DFT results

According to r²SCAN, monoclinic Tl2HfS3 in C2/m has a mean atomic volume of 27 Å³/atom.
At the r²SCAN level, cubic PmPd2Bi in Fm-3m shows a crystal density of 11.07 g/cm^3, an E_compound − E_competing phases of 111 meV/atom and a total density of states (TDOS) at E_F of 0.30 per eV per atom.
At the r²SCAN+D4 level, monoclinic ThTe2I2 in C2/m shows a crystal density of 6.00 g/cm^3 and an E_compound − E_competing phases of -14 meV/atom.
According to HSEsol, monoclinic WBr2Cl4 in C2/m has a net spin moment of 0.0 μB/atom.
According to r²SCAN, tetragonal TlCuF3 in I4/mcm has a crystal density of 7.50 g/cm^3, an E_compound − E_competing phases of -33 meV/atom and an E_coh per atom of 3.63 eV per atom.
At the r²SCAN+rVV10 level, monoclinic Lu2TeO6 in P2_1/c shows a crystal density of 8.06 g/cm^3, an E_compound − E_competing phases of 78 meV/atom and an E_coh per atom of 5.94 eV per atom.
According to r²SCAN, tetragonal BaNi2S2 in I4/mmm has a crystal density of 5.87 g/cm^3, an E_compound − E_competing phases of 150 meV/atom, an E_coh per atom of 4.49 eV per atom and a total density of states (TDOS) at E_F of 0.32 per eV per atom.
Experiment gives Cu3SbS4 (I-42m) a formation enthalpy of -248 kJ/mol (powder, 298 K, EMF). According to HSE06, famatinite (Cu3SbS4) has an enthalpy of formation of -0.3 eV per atom.
According to r²SCAN+U+rVV10, monoclinic PdCrCl6 in P2/c has a mean atomic volume of 23 Å³/atom.
At the PBE0 level, cubic KIF6 in F-43m shows an enthalpy of formation of -1.8 eV per atom.
At the r²SCAN level, hexagonal Sc3NiGa3Si2 in P-62m shows a net spin moment of 0.0 μB/atom.
According to PBE, orthorhombic K2PdAs2 in Cmcm has an enthalpy of formation of -0.3 eV per atom.
According to PBE, hexagonal Mn2Be3Si in P6_3/mmc has a net spin moment of 0.6 μB/atom.
When GaSe (phase not stated) is measured, the density is 5.03 g/cm³ (298 K). At the rev-vdW-DF2 level, gamma-GaSe in R3m shows a crystal density of 4.93 g/cm^3 and an E_compound − E_competing phases of -68 meV/atom.
At the r²SCAN level, hexagonal Na2Bi in P6/mmm shows a mean atomic volume of 27 Å³/atom.
According to HSE06, CaSeO4 in I41/a has a calculated electronic band gap of 5.9 eV.
According to HSE06, tetragonal Pd2ZrS4 in I4_1/a has a calculated smallest valence-to-conduction band separation at the same k-point of 1.37 eV.
Experimentally, K2Se (Fm-3m) has a volume of 37.69 Å³/atom (diffraction). According to PBE, antifluorite K2Se has a mean atomic volume of 39 Å³/atom.
According to r²SCAN+rVV10, trigonal Be11C4N2 in P3m1 has a net spin moment of 0.0 μB/atom.
According to r²SCAN+rVV10, monoclinic PtAuSe3 in P2/m has an enthalpy of formation of -0.3 eV per atom.
According to PBE, hexagonal LuCo3Si2 in P6/mmm has a calculated electronic band gap of 0.0 eV.
At the r²SCAN+rVV10 level, tetragonal KCaBi in P4/nmm (gap: HSE06, wavelength: 589, thickness: 500) shows a calculated Kane energy E_P of the lowest direct interband transition of 5.28 eV.
At the r²SCAN level, hexagonal W2Co3Ni3 in P6_3/mmc shows a mean atomic volume of 11 Å³/atom.
According to r²SCAN, MgNi2O3 in I4/mmm has a crystal density of 5.72 g/cm^3 and an E_coh per atom of 5.00 eV per atom.